Simulation summary

crystal & symmetry & case & theory & calculated bandgap [eV] & expt. \\
\hline
intermetallic CoPt$_2$(100) slab & I4/mmm, No. 139 & film thickness 4.0 Å & PBEsol+DMFT & 0.00 & - \\
VHfTaO6 & P42nm & (100) surface, 7.1 Å film & HSE06 & 2.60 & - \\
intermetallic TaCo$_4$Al$_3$(100) slab & I4/mmm, No. 139 & film thickness 4.1 Å & HSE06 & 0.00 & - \\
Ba$_2$Ca$_2$SbBiS(100) slab & I4mm, No. 107 & film thickness 10.4 Å & PBEsol & 0.93 & - \\
lanthanum cobalt platinum germanide (La$_2$CoPtGe$_4$) & Amm2, No. 38 & (110) slab, film thickness 4.6 Å & HSE12s & 0.00 & - \\
MgB2F8 & C2/m & - & LDA & 7.93 & - \\
Ga4AlBAs4Sb2 & Cm & - & DD-PBE0 & 0.84 & - \\
C49 zirconium disilicide(100) slab & - & film thickness 9.2 Å & HSE12s & 0.00 & bulk ZrSi2 (Cmcm): band gap = 0 eV (metallic, no gap) \\
intermetallic PdAu$_4$Ag$_3$ & - & (100)-oriented film, ~10 Å thick ({110} of the parent tetragonal lattice), outermost Ag replaced by Cd & HSE06 & 0.00 & - \\
intermetallic SrCaPdGa & Amm2, No. 38 & - & HSE06 & 0.00 & - \\
intermetallic Zr$_2$Sn(100) slab & Pnma, No. 62 & film thickness 11.8 Å & HSE06 & 0.00 & - \\
intermetallic In$_2$Cu$_2$Sn(001) slab & C2/c, No. 15 & film thickness 8.6 Å & HSEsol & 0.00 & - \\
LaSc2Al3 & P4/mmm & (110) surface, 9.8 Å film & HSE12s+SOC & 0.00 & - \\
In$_2$Sb$_2$Se$_3$Te$_3$ & P1, No. 1 & freestanding sheet, 1 monolayer & r2SCAN+D3(BJ) & 0.00 & - \\
Sn4TeSe3 & Pm-3m & - & HISS & 0.00 & - \\
digallium pentatelluride & Cmc2$_1$, No. 36 & - & HSE06+D3 & 1.31 & Ga2Te5 (I4/m): smallest direct gap = 1.36 eV (film, optical absorption corrected for scattering) \\
V$_3$SiC(001) slab & Pnma, No. 62 & film thickness 22.2 Å & PBEsol & 0.00 & - \\
Sc5Pd4Al & - & (101) film, about 10 Å thick ({510} on the underlying cubic axes) & HSE06 & 0.00 & - \\
intermetallic Sr$_5$Mg & P$\bar{6}$2m, No. 189 & - & HSE06 & 0.00 & - \\
Sn5SSe4 & I4/mmm & (100) surface, 4.2 Å film & PBEsol & 1.15 & - \\
intermetallic Co$_3$Pd$_2$Ni$_3$ & R3m, No. 160 & - & N12 & 0.00 & - \\
HgTl4S2 & P-1 & (100) surface, 15.5 Å film & r2SCAN & 1.43 & - \\
Cd4SSe3 & C2/m & (010) surface, 3.9 Å film & HSE12s & 1.80 & - \\
intermetallic Cu$_2$Ni$_4$Pd & Cm, No. 8 & - & PBEsol+DMFT & 0.00 & - \\